Simulation summary

At the r2SCAN+SOC level, orthorhombic Y-Lu-Au compound YLuAu6 (No. 25) (-0.75% uniaxial deformation along [001]) shows an average volume per atom of 19.2 Å³/atom.
According to r2SCAN+D3(BJ), monoclinic C3H9ClSi (No. 11) (external pressure of 1.5 GPa) has an average volume per atom of 9.5 Å³/atom. As measured, C3H9ClSi (P21/m) at ambient pressure has a volume of 11.72 Å³/atom (157 K, diffraction).
According to GGA-PBEsol, triclinic zinc copper aluminum telluride (ZnCu2Al2Te6) (No. 1) has an average volume per atom of 27.7 Å³/atom.
According to PET-OMat-S (machine-learned potential), tetragonal gadolinium palladium aluminum silicide (Gd2PdAl4Si2) (No. 139) has an average volume per atom of 19.2 Å³/atom.
At the BLYP level, trigonal Mg5 Se3 Te3 Zn1 (No. 156) (-0.75% (11-20) biaxial strain) shows an average volume per atom of 31.2 Å³/atom.
According to DFT-LDA, GeH3Cl (Cmc21) (-1% biaxial strain in the (001) plane) has an average volume per atom of 13.4 Å³/atom.
At the r²SCAN level, monoclinic tin lead germanide (SnPbGe2) (No. 8) shows an average volume per atom of 30.2 Å³/atom.
According to PET-OMat-S (machine-learned potential), hexagonal titanium hafnium carbide (Ti2HfC) (No. 194) has an average volume per atom of 15.4 Å³/atom.
According to r²SCAN, tetragonal strontium tantalum nickel arsenide (SrTaNiAs2) (No. 119) has an average volume per atom of 20.7 Å³/atom.
At the r²SCAN level, VPd (P4/mmm) shows an average volume per atom of 13.9 Å³/atom.
At the r²SCAN level, trigonal Co-Al compound Co5Al3 (No. 156) (remark: doubtful) shows an average volume per atom of 12.1 Å³/atom.
According to GGA-PBEsol, trigonal C2 Sn2 Ti1 Zr3 (No. 156) (+3.6% uniaxial deformation along [11-20]) has an average volume per atom of 17.1 Å³/atom.
According to GGA-PBEsol, Ba4CuAgAu2O8 (I4/mmm) has an average volume per atom of 17.2 Å³/atom.
At the rVV10 level, monoclinic iron niobium sulfide (FeNb2S6) (No. 8) (-1.6% uniaxial deformation along [010]) shows an average volume per atom of 18.6 Å³/atom.
At the GGA-PBEsol level, orthorhombic Nb-Ru compound Nb5Ru (No. 65) shows an average volume per atom of 16.7 Å³/atom.
According to r²SCAN, Au2InGa2 (P63/mmc) (+1% uniaxial strain along [0001]) has an average volume per atom of 20.2 Å³/atom.